Fe6InSi [#166], spin-restricted by DFT (LDA) → volume per atom 11 Å³/atom
Zn4SSe3 [#31] by DFT (LDA) → calculated bandgap 1.6 eV
1T-tin disulfide, +3.6% shear, axes [1-100] and [11-20] by GLLB-SC (remark: doubtful) → harmonic average of the effective mass of holes over crystal directions 0.631 mₑ
AuTlCl4 [#12] by rev-vdW-DF2 → volume per atom 29 Å³/atom [expt.: AuTlCl4 (C2/c): volume = 28.26 Å³/atom (diffraction)]
BeCu3S4 [#215] by N12 → density of states N(E) averaged over approximately EF ± 0.2 eV 0.558 states/eV per atom, G_VRH 33.51 GPa, E_Hill 90.02 GPa, single-crystal elastic constant C11 127.5 GPa, single-crystal elastic constant C12 79.75 GPa, single-crystal elastic constant C44 42.08 GPa
sulfur hexafluoride [#229], external pressure of 6 GPa by HSE06+D3 → electron band mass 0.77 mₑ
C8H10N2O6 [P1], at 1.5 GPa by G0W0+BSE → Eb (lowest direct exciton) 2.498 eV, excitation energy of the lowest-lying bright excitonic state 5.336 eV, refractive index at 589 nm including excitonic effects 1.638
Cd3S2Te [Cm], +4.5% biaxial strain in the (001) plane by GW (G0W0@PBEsol) → calculated bandgap 1.0 eV
NaCaTlSn [#216] by DFT (r2SCAN) → formation enthalpy -0.4 eV atom⁻¹
C10H4N2S2 [#2], external pressure of 4 GPa by PET-OMAD-S+D3(BJ) (machine-learned potential) → wavenumber of the lowest-lying optical phonon at the Brillouin zone centre (negative if imaginary) 88.61 1/cm
Ir4Bi4TeS3 [#146] by MS-B86bl → calculated bandgap 0.5 eV
Sr2ScBiO6 [#225] by SevenNet-0 (machine-learned potential) → volume per atom 15 Å³/atom
CdHgZn4Se6 [#156] by GW (G0W0@r2SCAN) → calculated smallest direct gap 1.148 eV
Zr2TiCo2Si3 [#36] by DFT (PBEsol) → density of states N(E) averaged over approximately EF ± 0.4 eV 0.782 states/eV per atom
Nb3Cr5 [Im-3m] by AM05 → density of states N(E) averaged over approximately EF ± 0.2 eV 0.651 states/eV per atom
ScAg5As [P4/mmm], on the lattice of ScPd5As by MACE-MPA-0 (machine-learned potential) → G_VRH 36.21 GPa, E_Hill 102.3 GPa, single-crystal elastic constant C11 221.2 GPa, single-crystal elastic constant C12 174.9 GPa, single-crystal elastic constant C13 182.4 GPa, single-crystal elastic constant C33 225.7 GPa
C6H6N2O2 [Pna21], at 2 GPa by r2SCAN+D3(BJ)-ATM → volume per atom 8 Å³/atom [expt.: C6H6N2O2 (Pna21) at ambient pressure: volume = 9.22 Å³/atom (100 K, diffraction)]
Nb6W5Ni [#71] by DFT (r2SCAN) → compression modulus 232 GPa
TeAsI [P3m1] by vdW-DF → formation enthalpy -0.3 eV atom⁻¹
C4O2Se4 [#14], (010)-plane biaxial strain: +1.5% by rVV10 → electron band mass 1.83 mₑ
NiPbH6 [R-3m], +2.4% biaxial strain in the (10-10) plane by DFT (PBEsol) → calculated smallest direct gap 1.975 eV
C40H24S2 [P-1], at 3 GPa by r2SCAN+D3(BJ) (remark: doubtful: the cell isn't fully relaxed) → electron band mass 0.50 mₑ
MoCu [Pmma] by TM → formation enthalpy 0.3 eV atom⁻¹
VHf2SeS5 [#8], external pressure of 3 GPa by rVV10 → longest V bond length in the first coordination shell 2.505 Å, volume change -6.540 %
C2H6Zn [#14], external pressure of 2 GPa by r2SCAN+D3(BJ) → calculated smallest direct gap 4.900 eV
UCoGa5 [#123], uniaxially strained by +2% along [001] by r2SCAN+SOC → density of states N(E) averaged over approximately EF ± 0.2 eV 0.698 states/eV per atom, elastic strain energy 3.663 meV atom⁻¹, uniaxial tensile stress (negative in compression) 3.417 GPa
Pt5Ni3 [#123], ferromagnetic (110) planes stacked antiferromagnetically by DFT (r2SCAN) → density of states N(E) averaged over approximately EF ± 0.4 eV 1.103 states/eV per atom, maximum local spin moment 0.988 Bohr magnetons
ScHfTaO6 [#163], (0001)-plane biaxial strain: -0.75% by PET-OMat-S (machine-learned potential) → elastic strain energy 1.636 meV atom⁻¹, mean in-plane stress (negative in compression) -2.845 GPa
BeCd4Se5 [I-4] by PBEsol+D3(BJ) → electron band mass 0.09 mₑ
Fe2Rh8Zn2SnPb3 [#139], uniaxially strained by -1.6% along [001] by DFT (r2SCAN) → density of states N(E) averaged over approximately EF ± 0.4 eV 0.527 states/eV per atom, degree of spin polarisation around EF -43.65 %, maximum local spin moment 3.416 Bohr magnetons, elastic strain energy 1.386 meV atom⁻¹, uniaxial tensile stress (negative in compression) -1.443 GPa
YGa3 [#221], -3% (001) biaxial strain, out-of-plane dimension fixed by DFT (r2SCAN) → average nearest-neighbor distance 2.912 Å, minimum distance from Ga to its nearest neighbors 2.912 Å, longest Ga bond length in the first coordination shell 2.957 Å
Zr2CrAg [P4/mmm] by AM05 → density of states N(E) averaged over approximately EF ± 0.2 eV 1.056 states/eV per atom, Fermi-surface average of vF 2.960 10⁵ m/s